First-principles data

- CaGeO3 perovskite (space group Pnma): LAK lattice constant a 5.329 Å, lattice constant b 7.492 Å, lattice constant c 5.297 Å [experiment: a = 5.27 Å (single crystal, 295 K, single-crystal XRD, on the paper's own axes)]
- Rb2CuVS4 (space group Fddd), lattice parameters and atomic positions from r2SCAN+rVV10: G0W0 from r2SCAN, plus r2SCAN's shift by spin-orbit coupling calculated band gap 2.48 eV
- Rh2TiSn (space group I4/mmm): PBE0 volume 15.3 Å³ per atom
- BaMn2As2 (space group I4/mmm): r2SCANh calculated least direct gap 1.44 eV
- RbCu2VS4 (space group Ama2): PBE0 lattice constant a 7.524 Å, lattice constant b 18.583 Å, lattice constant c 5.439 Å [experiment: a = 7.382, b = 18.187, c = 5.413 Å (293 K, diffraction, on the paper's own axes)]
- BaAg2SnS4 (space group I222): B3LYP calculated band gap 1.85 eV [experiment: band gap 1.88 eV (orthorhombic, single crystal)]
- Fe2TiO4 (space group Imma): AM05 volume 10.4 Å³ per atom [experiment: Fe2TiO4 (Fd-3m): volume 11.14 Å³/atom (diffraction)]
- rock salt CaSe, lattice parameters and atomic positions from r2SCAN+rVV10: DD-r2SCANH with spin-orbit coupling calculated least direct gap 4.55 eV [experiment: smallest direct gap 4.9 eV (NaCl structure, 2 K, at X)]